When Sc₂InSbO₆ in R3 is calculated with r2SCAN, the volume per atom is 12.8 Å³/atom.
When Fe₄CoAl₂ in R3̄m (under 4 GPa pressure) is calculated with LDA, the volume per atom is 10.6 Å³/atom.
When MgBe2Zn2S5 in R3m (-2% biaxial strain in the (10-10) plane) is calculated with PBEsol, the volume per atom is 17.4 Å³/atom.
We ran r2SCAN+SOC on Nb6AgPd3 in Amm2 and found that its volume per atom is 17.0 Å³/atom.
We ran PBEsol on TaCoSi in F4̄3m and found that its volume per atom is 14.4 Å³/atom.
When MgTaPd₆ in P4/mmm is calculated with HISS, the volume per atom is 15.2 Å³/atom.
When Ba2CdOsO6 in Fm-3m is calculated with MACE-MPA-0 (machine-learned potential), the volume per atom is 15.2 Å³/atom.
We ran rSCAN on Be₂Ge in Fm3̄m and found that its volume per atom is 12.9 Å³/atom.
We ran PBEsol on ReNiSn in F4̄3m and found that its volume per atom is 16.7 Å³/atom.
When W₃Pt in Pm3̄n (+2% biaxial strain parallel to (001)) is calculated with TM, the volume per atom is 16.1 Å³/atom.
When MoW₃S₇Te in P3m1 is calculated with GFN1-xTB (tight binding) (remark: doubtful: it relaxed to a cell whose proportions differ from the given one's by over 8%), the volume per atom is 17.4 Å³/atom.
When TiGeSe in P4/nmm is calculated with r2SCAN, the volume per atom is 17.1 Å³/atom.
We ran GFN1-xTB (tight binding) on ZrSe₃ in P2₁/m (+1.6% uniaxial strain parallel to [001]) (remark: doubtful: it relaxed to a cell whose proportions differ from the given one's by over 8%) and found that its volume per atom is 22.2 Å³/atom. In the lab, unstrained ZrSe3 (P21/m) shows a volume of 23.74 Å³/atom (diffraction).
We ran LDA on SNF₃ in Pnma and found that its volume per atom is 12.5 Å³/atom.
When 2H-GeC (-1.5% biaxial strain parallel to (0001)) is calculated with LDA, the volume per atom is 11.3 Å³/atom.
We ran rVV10 on C9H7P3 in P-1 (+1% biaxial strain in the (001) plane) and found that its volume per atom is 13.1 Å³/atom.
We ran PET-OMAD-S (machine-learned potential) on Ba₃ZrTi₂O₉ in Amm2 (under 6 GPa pressure) and found that its volume per atom is 12.8 Å³/atom.
When Sc₂CI₂ in P3̄m1 (-0.5% biaxial strain parallel to (0001)) is calculated with vdW-DF3-opt1, the volume per atom is 22.4 Å³/atom.
We ran HSE06 on Mg2GdCu in I4/mmm and found that its volume per atom is 21.3 Å³/atom.
When PtHgF₆ in R3̄ is calculated with SevenNet-0 (machine-learned potential), the volume per atom is 15.0 Å³/atom.
When TiSi2C3 in Cmc21 is calculated with PBEsol, the volume per atom is 11.1 Å³/atom.
When Ba₃C in Cmme is calculated with MACE-MPA-0 (machine-learned potential) (remark: doubtful: it relaxed to a cell whose proportions differ from the given one's by over 8%), the volume per atom is 41.9 Å³/atom.
We ran rev-vdW-DF2 on ZrTeSe4 in C2/m and found that its volume per atom is 26.6 Å³/atom.
We ran LDA on Br in C2/m (under 2 GPa pressure) and found that its volume per atom is 26.8 Å³/atom. In the lab, Br (Cmce) at ambient pressure shows a volume of 32.99 Å³/atom (170 K, diffraction).
When FeRhNi₂ in P4/mmm is calculated with PBEsol, the volume per atom is 11.6 Å³/atom.
When InGa₃AsSb₃ in Amm2 is calculated with r2SCAN+D3(BJ), the volume per atom is 28.3 Å³/atom.
We ran MACE-MPA-0 (machine-learned potential) on B₅N₃As₂ in Cm (remark: doubtful: it relaxed to a cell whose proportions differ from the given one's by over 8%) and found that its volume per atom is 8.7 Å³/atom.
We ran GFN1-xTB (tight binding) on B₃N₂P in Fmm2 (under 3 GPa pressure) and found that its volume per atom is 10.4 Å³/atom.
When TaAs₂BiO₁₀ in Fmm2 (under 8 GPa pressure) is calculated with MACE-MPA-0 (machine-learned potential), the volume per atom is 12.0 Å³/atom.
We ran r2SCAN on Li₇Ni₃ in C2/m and found that its volume per atom is 12.9 Å³/atom.
When PtRhNiAl₃ in P4mm (+1.2% uniaxial strain parallel to [110]) is calculated with HSE06, the volume per atom is 13.2 Å³/atom.
When UFe₂Si₂ in I4/mmm (+2.25% biaxial strain parallel to (001)) is calculated with r2SCAN (remark: doubtful), the volume per atom is 15.9 Å³/atom.